{"formula": "AuCuHgSiS4", "sg": "I-4", "xc": "rSCAN", "remark": "doubtful: it includes the strain energy of another functional's geometry", "ΔH_f [eV per atom]": -0.39}
{"formula": "ordered In0.4Sc0.6N", "sg": "C2/m", "xc": "r²SCAN+rVV10", "remark": "doubtful: it includes the strain energy of another functional's geometry", "ΔH_f [eV per atom]": -1.36}
{"formula": "Cu2CdGeSe2S2", "sg": "P1", "xc": "PET-OMat-S (machine-learned potential)", "ΔH_f [eV per atom]": -0.36}
{"formula": "SrInGaSe4", "sg": "I222", "xc": "r2SCAN", "ΔH_f [eV per atom]": -1.19}
{"formula": "Ga4As3Sb", "sg": "R3m", "xc": "LDA", "ΔH_f [eV per atom]": -0.26}
{"formula": "GaBAsSb", "sg": "I212121", "xc": "PET-OMat-S+D3(BJ) (machine-learned potential)", "ΔH_f [eV per atom]": 0.11}
{"formula": "ScBr2I", "sg": "C2/m", "xc": "vdW-DF2", "ΔH_f [eV per atom]": -1.90}
{"formula": "Mg3Ir2RhAl3", "sg": "P-62m", "xc": "r2SCAN", "ΔH_f [eV per atom]": -0.60}
{"formula": "Zr2Ga", "sg": "I4/mcm", "xc": "PBEsol", "ΔH_f [eV per atom]": -0.51, "measured": "formation enthalpy = -160.2 kJ/mol (powder, high-temperature direct synthesis calorimetry)"}
{"formula": "thortveitite-type cobalt pyrophosphate", "xc": "r2SCAN", "ΔH_f [eV per atom]": -1.98}
{"formula": "Mg2AlGeP", "sg": "P21/m", "xc": "LAK", "remark": "doubtful: it includes the strain energy of another functional's geometry", "ΔH_f [eV per atom]": -0.28}
{"formula": "VMoSb4", "sg": "Cm", "xc": "r2SCAN", "ΔH_f [eV per atom]": -0.05}
{"formula": "Mg2CoPtCu4", "sg": "I4/mmm", "xc": "HSE06", "remark": "not the ground state", "ΔH_f [eV per atom]": -0.26}
{"formula": "HfZrCu", "sg": "P4/nmm", "xc": "PBEsol", "ΔH_f [eV per atom]": -0.15}
{"formula": "ScCu2Zn", "sg": "Fm-3m", "xc": "optB88-vdW", "ΔH_f [eV per atom]": -0.33}
{"formula": "In2Hf2O7", "sg": "C2/m", "xc": "SCAN", "remark": "doubtful: it includes the strain energy of another functional's geometry", "ΔH_f [eV per atom]": -2.81}
{"formula": "ordered AgMgInTe0.5Se2.5", "sg": "P1", "xc": "mBEEF", "remark": "doubtful: it includes the strain energy of another functional's geometry", "ΔH_f [eV per atom]": -0.72}
{"formula": "BaLaTe2", "sg": "R-3m", "xc": "HSE06", "ΔH_f [eV per atom]": -1.90}
{"formula": "SrAgIn", "sg": "C2/m", "xc": "HSE06", "ΔH_f [eV per atom]": -0.39}
{"formula": "AlGe", "sg": "Cmc21", "xc": "PET-OMAD-S (machine-learned potential)", "ΔH_f [eV per atom]": 0.07}
{"formula": "SrTaN2", "sg": "R-3m", "xc": "PBEsol+SOC", "remark": "doubtful: it includes the strain energy of another functional's geometry", "ΔH_f [eV per atom]": -1.18}
{"formula": "NiRh2Zn3", "sg": "P4/mmm", "xc": "HSE06", "ΔH_f [eV per atom]": -0.46}
{"formula": "Ag2Hg2P2Se5S3", "sg": "P1", "xc": "PET-OMAD-S+D3(BJ) (machine-learned potential)", "ΔH_f [eV per atom]": -0.17}
{"formula": "Ga5N2P2As", "sg": "R3m", "xc": "HSE06", "ΔH_f [eV per atom]": -0.21}
{"formula": "Rb3SbF6", "sg": "R3", "xc": "r2SCAN", "ΔH_f [eV per atom]": -2.79}
{"formula": "Cu2HgZrSe2Te2", "sg": "Fmm2", "xc": "HSE06", "remark": "doubtful: it includes the strain energy of another functional's geometry", "ΔH_f [eV per atom]": -0.55}
{"formula": "TiNb3", "sg": "Fm-3m", "xc": "RPA@r²SCAN", "ΔH_f [eV per atom]": 0.04}
{"formula": "Zr2MoCu", "sg": "P4/mmm", "xc": "MS-PBEl", "ΔH_f [eV per atom]": -0.12}
{"formula": "ordered Hf0.5Zr0.5S1.5Te0.5", "sg": "P3m1", "xc": "optB86b-vdW", "remark": "doubtful: it includes the strain energy of another functional's geometry", "ΔH_f [eV per atom]": -1.51}
{"formula": "AgAuCuTaTe4", "sg": "P222", "xc": "HSE06", "ΔH_f [eV per atom]": -0.36}
{"formula": "Cs3AuO (cesium auride oxide)", "sg": "Pm-3m", "xc": "PBEsol", "ΔH_f [eV per atom]": -0.65}
{"formula": "WCuAl2", "sg": "I4/mmm", "xc": "HSE06", "ΔH_f [eV per atom]": 0.05}